{"formula": "SnZnCu2S3Se", "sg": "P1, #1", "case": "+3.6% uniaxial strain along [010]", "xc": "PET-MAD-S 1.6 (machine-learned potential)", "energy relative to the unstrained cell [meV/atom]": 3.766, "uniaxial stress, positive in tension [GPa]": 1.711}
{"formula": "Ga5PAs4", "sg": "R3m, #160", "case": "+1% biaxial strain in the (0001) plane", "xc": "DFT-PBEsol", "hole mass (harmonic mean over directions) [m_e]": 0.092, "energy relative to the unstrained cell [meV/atom]": 2.057, "mean in-plane stress, positive in tension [GPa]": 1.603}
{"formula": "Hf2Ti3C2N3", "sg": "R3m, #160", "case": "+1.2% biaxial strain in the (0001) plane", "xc": "PET-OMat-S (machine-learned potential)", "energy relative to the unstrained cell [meV/atom]": 4.938, "mean in-plane stress, positive in tension [GPa]": 6.048}
{"formula": "body-centered cubic barium", "xc": "optB88-vdW", "density of states within about 0.2 eV of the Fermi level [states/eV per atom]": 1.078, "mean Fermi velocity [10⁵ m/s]": 3.592, "elastic constant C11 [GPa]": 8.52, "elastic constant C12 [GPa]": 8.63, "elastic constant C44 [GPa]": 10.10, "expt.": "C11 12.6 GPa (single crystal), C12 8 GPa (single crystal), C44 9.5 GPa (300 K, inelastic neutron scattering)"}
{"formula": "CdCuW2O8", "sg": "P2", "xc": "SevenNet-l3i5 (machine-learned potential)", "volume [Å³ per atom]": 12.4}
{"formula": "Mo5ZrN6", "sg": "C2/m, #12", "xc": "DFT-r2SCAN", "volume [Å³ per atom]": 10.4}
{"formula": "Al2Ru", "sg": "I4/mmm, #139", "xc": "MACE-MPA-0 (machine-learned potential)", "lowest optical phonon at the zone centre (negative if imaginary) [cm⁻¹]": 228.6}
{"formula": "β-tin nitride", "sg": "P63/m, #176", "xc": "DFT-PBE", "lattice constant a [Å]": 8.939, "lattice constant c [Å]": 3.471, "density [g/cm³]": 5.698, "mean distance to the nearest neighbour [Å]": 2.051, "shortest distance from N to its first shell of neighbours [Å]": 2.048, "longest distance from N to its first shell of neighbours [Å]": 2.078, "expt.": "Sn3N4 (γ, spinel, Fd-3m): density 7.42 g/cm³"}
{"formula": "InAlP2", "sg": "P3m1", "xc": "HSE06@PBE", "calculated band gap [eV]": 2.16, "expt.": "Al0.5In0.5P (alloy, F-43m): smallest direct gap 2.61 eV (film, 6e+17 carriers per cm³, p-type cladding layer in laser structure, photoreflectance)"}
{"formula": "CdMgTe2", "sg": "I-42d, #122", "xc": "DFT-PBEsol", "volume [Å³ per atom]": 33.6}
{"formula": "α-tantalum hemicarbide", "sg": "P-3m1, #164", "case": "-1.5% biaxial strain in the (0001) plane", "xc": "DFT (LDA)", "energy relative to the unstrained cell [meV/atom]": 11.75, "mean in-plane stress, positive in tension [GPa]": -9.601}
{"formula": "Zr2SrBaO6", "sg": "Cmmm, #65", "xc": "DFT-r2SCAN", "formation energy [eV per atom]": -3.58}
{"formula": "NbNa3O8", "sg": "I-42m, #121", "case": "+2% biaxial strain in the (001) plane", "xc": "DFT-PBE", "mean electron effective mass [electron masses]": 2.40}
{"formula": "NbVCN", "sg": "R3m, #160", "xc": "DFT-PBE", "volume [Å³ per atom]": 10.1}
{"formula": "InScN2", "sg": "P3m1, #156", "xc": "SevenNet-0 (machine-learned potential)", "formation energy [eV per atom]": -0.83}
{"formula": "NbNO", "sg": "I41md, #109", "xc": "AM05", "calculated band gap [eV]": 0.98, "expt.": "NbNO (P21/c): optical gap 2.1 eV (at an unstated temperature, on a film)"}